We ran r²SCAN+rVV10 on intermetallic RhCu₂Al (P4mm) and found that its cell volume per atom is 12 Å³ per atom.

When CuAgCdSnSTe₃ (P1) is calculated with N12, the heat of formation is -0.2 eV atom⁻¹.

When intermetallic TiMnRhSn (F-43m) (on the lattice of TiMnCoSn) is calculated with DFT-r2SCAN, the ⟨dNN⟩ is 2.608 angstrom and the average Rh-site bond length (8 nearest neighbors) is 2.608 angstrom.

When Hf₂TiRh₃Ni₂B (Amm2) is calculated with DFT-PBEsol, the bulk modulus B0 is 221 GPa.

We ran DFT-r2SCAN on ordered BaAl₂Si₁.₅Sn₀.₅ (P-4m2) and found that its density is 4.165 g cm⁻³, its ⟨dNN⟩ is 2.810 angstrom, its a-axis length is 4.818 angstrom, its c is 10.06 angstrom and its average Sn-site bond length (4 nearest neighbors) is 2.731 angstrom.

When YSeO₃F (P2₁/m) (-1.5% uniaxial strain along [100]) is calculated with evGW0@PBEsol, the theoretical Eg^dir is 6.878 eV.

We ran DFT-r2SCAN on TiAl5 (Cm) and found that its average Ti-site bond length (12 nearest neighbors) is 2.813 angstrom.

When Cu₂ZnSnS₃Se (P1) (+2% uniaxial strain along [010], other dimensions held) is calculated with DFT-r2SCAN, the ⟨dNN⟩ is 2.352 angstrom, the shortest Sn–neighbor distance in the first coordination shell is 2.458 angstrom and the distance from Sn to its farthest first-shell neighbor is 2.557 angstrom.

We ran DFT-PBEsol on BaPdSb₂ (barium palladium antimonide) (Cmcm) and found that its cell volume per atom is 27 Å³ per atom.

When RbAu3Te2 (P-3m1) is calculated with DFT-PBEsol, the heat of formation is -0.3 eV atom⁻¹.

We ran DFT-PBEsol on CaLaPd2As2 (P-3m1) and found that its near-Fermi-level density of states (DOS, window half-width ≈ 0.2 eV) is 0.313 states/eV per atom.

We ran DFT-HSE06 on silver aluminium oxide (P6₃/mmc) and found that its theoretical Eg is 2.9 eV. Experiment gives AgAlO2 (Pna21) an optical gap of 2.95 eV (at an unstated temperature, on a powder).

When palladium ditelluride (P-3m1) (-2.25% uniaxial strain along [0001]) is calculated with DFT-HSE06, the theoretical Eg is 0.0 eV. Experiment gives unstrained PdTe2 (C6, P-3m1) a band gap of 0 eV (a metal, no gap).

When CsRbCdZrO₄ (I-4) is calculated with DFT-r2SCAN, the density is 4.742 g cm⁻³, the ⟨dNN⟩ is 2.247 angstrom, the a-axis length is 6.197 angstrom, the c is 8.864 angstrom, the average distance from Rb to its 4 nearest neighbors is 3.004 angstrom and the average distance from Cs to its 4 nearest neighbors is 2.939 angstrom.

We ran DFT-PBEsol on caesium hexafluoroplatinate(IV) (Fm-3m) and found that its bulk modulus B0 is 17 GPa.

We ran r²SCAN+rVV10 on intermetallic Co₂PdPt₅ (I4/mmm) and found that its magnetic moment is 0.8 μB/atom.

When Ta2NiIrPt2Zn2 (C222) (-0.8% biaxial strain in the (001) plane) is calculated with CHGNet 0.3.0 (machine-learned potential) (remark: without LO-TO splitting), the highest phonon wavenumber at q = 0 (without LO–TO splitting) is 154 cm^-1.

We ran DFT-HSE06 on Sn₇Se₂Te₅ (C2/m) (on the lattice of Pb7Se2Te5) and found that its theoretical Eg^dir is 0.259 eV.

When ordered InAs₀.₈Sb₀.₂ (R3m) (+1.5% uniaxial strain along [11-20], other dimensions held) is calculated with DFT-r2SCAN, the ⟨dNN⟩ is 2.668 angstrom, the shortest In–neighbor distance in the first coordination shell is 2.644 angstrom and the distance from In to its farthest first-shell neighbor is 2.842 angstrom.

We ran DFT-HSE06 on Sr2NaLaIr (P4/mmm) (remark: without LO-TO splitting) and found that its highest phonon wavenumber at q = 0 (without LO–TO splitting) is 139 cm^-1.

When YTaGe (yttrium tantalum germanide) (P4/nmm) (on the lattice of YZrGe) is calculated with DFT-r2SCAN, the ρ(300 K) is 86 μΩ-cm.

We ran DFT (LDA) on NbMo2 (Cmcm) (at 6 GPa) and found that its theoretical Eg is 0.0 eV.

When intermetallic Hf₃PtCu₂ (P4/mmm) is calculated with vdW-DF-cx (remark: doubtful: it includes the strain energy of another functional's geometry), the heat of formation is -0.4 eV atom⁻¹.

When KTlLi4Nb2S8 (Pm) is calculated with PET-MAD-S 1.6 (machine-learned potential), the lowest Γ-point phonon frequency excluding acoustic modes (imaginary reported as negative) is 11.72 cm^-1.